First-principles data

crystal	space group	system	method	remark	result	expt.
Co3Ni3Cu	P63/m	neutral Ni-on-Cu antisite, 28-atom cell	r2SCAN	-	density of states within about 0.4 eV of the Fermi level 0.929 states/eV per atom; spin polarisation near the Fermi level -68.73 %; net spin moment of the cell 32.55 μB; largest spin moment on one atom 2.009 μB	-
Hf5Co2Pt	Fmmm	Pd substituting for Pt, 1 in 4	HSE12s	-	density of states within about 0.4 eV of the Fermi level 0.798 states/eV per atom	-
Nb4Cr3	P6/mmm	-	r2SCAN	-	density of states within about 0.4 eV of the Fermi level 0.926 states/eV per atom	-
NbRhPtPd	I-4m2	iridium incorporated on the rhodium sublattice (Ir_Rh), with 11.1% iridium	v2-sregTM	-	density of states within about 0.4 eV of the Fermi level 0.688 states/eV per atom	-
ZrSnS2Te2	P3m1	Bi substituting for Sn (next to 6 S), 1 in 8	r2SCAN+rVV10	-	density of states within about 0.4 eV of the Fermi level 0.292 states/eV per atom	-
HfTaNbN3	P3m1	neutral niobium vacancy (V_Nb) (site 2 of 2), 48-atom supercell	BEEF-vdW	-	density of states within about 0.4 eV of the Fermi level 0.312 states/eV per atom	-
Ag5Cu2	I4/mmm	-	r2SCAN+D3(BJ)-ATM	-	density of states within about 0.4 eV of the Fermi level 0.268 states/eV per atom	-
CaPd2Sb	Pnma	-	r2SCAN	-	density of states within about 0.4 eV of the Fermi level 0.303 states/eV per atom	-
Nb2TaAu2	Fmmm	-	r2SCAN	-	density of states within about 0.4 eV of the Fermi level 0.620 states/eV per atom	-
Ba3ScHf2O9	P-3m1	zirconium incorporated on the hafnium sublattice (Zr_Hf), 1 in every 4 substituted	PBEsol	-	density of states within about 0.4 eV of the Fermi level 0.625 states/eV per atom	-
InAl2PSb2	P3m1	neutral phosphorus vacancy (V_P), 54-atom supercell	PBEsol	-	density of states within about 0.4 eV of the Fermi level 0.183 states/eV per atom	-
Ca3Ni7B2	C2/m	iron incorporated on the nickel sublattice (Fe_Ni) (12-fold site), 1 in every 21 substituted	N12	-	density of states within about 0.4 eV of the Fermi level 0.482 states/eV per atom; spin polarisation near the Fermi level -13.43 %; net spin moment of the cell 1.485 μB; largest spin moment on one atom 1.519 μB	-
PtTe	R-3m	-	TASK	-	density of states within about 0.4 eV of the Fermi level 0.417 states/eV per atom	-
Ni2AuCuPb4	P2/m	-	PBEsol	-	density of states within about 0.4 eV of the Fermi level 0.536 states/eV per atom	-
ScFeGe	P4/nmm	neutral Sc vacancy, 24-atom cell	HSE06	-	density of states within about 0.4 eV of the Fermi level 0.291 states/eV per atom; spin polarisation near the Fermi level -39.71 %; net spin moment of the cell 23.32 μB; largest spin moment on one atom 3.187 μB	-
Ti2Ni	Fd-3m	lanthanum incorporated on the titanium sublattice (La_Ti) (14-fold site), 1 in every 16 substituted	r2SCAN+rVV10	-	density of states within about 0.4 eV of the Fermi level 1.350 states/eV per atom	-
MgPtPdAu	Pmmm	cadmium incorporated on the magnesium sublattice (Cd_Mg), 1 in every 8 substituted	r2SCAN	-	density of states within about 0.4 eV of the Fermi level 0.528 states/eV per atom	-
Mg3Ga	Pmmn	tin incorporated on the gallium sublattice (Sn_Ga), 1 in every 8 substituted	LDA	-	density of states within about 0.4 eV of the Fermi level 0.397 states/eV per atom	-
YSc2Zn	P4/mmm	-	HSE06	-	density of states within about 0.4 eV of the Fermi level 0.865 states/eV per atom	-
PuRuB4	Cmmm	scandium incorporated on the plutonium sublattice (Sc_Pu), 1 in every 4 substituted	HISS	not the ground state	density of states within about 0.4 eV of the Fermi level 0.091 states/eV per atom; spin polarisation near the Fermi level 8.55 %; net spin moment of the cell 15.05 μB; largest spin moment on one atom 4.441 μB	-
YRuGa3	Pm-3m	zinc incorporated on the gallium sublattice (Zn_Ga) (10-fold site), 1 in every 18 substituted	HSE06	-	density of states within about 0.4 eV of the Fermi level 0.349 states/eV per atom	-
PdNiAuIn2	P3m1	-	LDA	-	density of states within about 0.4 eV of the Fermi level 0.473 states/eV per atom	-
Nb14WRh	Cmmm	-	HISS	-	density of states within about 0.4 eV of the Fermi level 0.882 states/eV per atom	-
Ba3Mg2Al7	R-3m	-	AM05	-	density of states within about 0.4 eV of the Fermi level 0.469 states/eV per atom	-
In6Se7S	R3m	far pair	rVV10	-	density of states within about 0.4 eV of the Fermi level 0.208 states/eV per atom; interaction energy of the pair (negative for attraction) 0.042 eV	-
L12 Fe3Ge	-	-	r2SCAN-L	-	density of states within about 0.4 eV of the Fermi level 0.692 states/eV per atom; spin polarisation near the Fermi level -23.87 %; largest spin moment on one atom 2.362 μB	ordered moment = 2.2 μB (for Fe, by magnetisation measurements)
V4InC2Sb	P-6m2	-	r2SCAN	-	density of states within about 0.4 eV of the Fermi level 0.733 states/eV per atom	-
Sr2AuZn4Ge3	C222	potassium incorporated on the strontium sublattice (K_Sr), 1 in every 6 substituted	PBEsol	-	density of states within about 0.4 eV of the Fermi level 0.306 states/eV per atom	-
Rh6B2Sn3Bi2	P-62m	iron incorporated on the rhodium sublattice (Fe_Rh), 1 in every 12 substituted	HSE03	-	density of states within about 0.4 eV of the Fermi level 0.334 states/eV per atom	-
InAl5N5As	P3m1	-	PBEsol+D3(BJ)	-	density of states within about 0.4 eV of the Fermi level 0.116 states/eV per atom	-
Sc6PtBi2	P31m	neutral scandium interstitial (Sc_i), 27-atom supercell	LDA	-	density of states within about 0.4 eV of the Fermi level 1.042 states/eV per atom	-
NdH3O3	P6_3/m	-	OFR2	-	density of states within about 0.4 eV of the Fermi level 0.424 states/eV per atom; spin polarisation near the Fermi level 100 %; largest spin moment on one atom 2.298 μB	-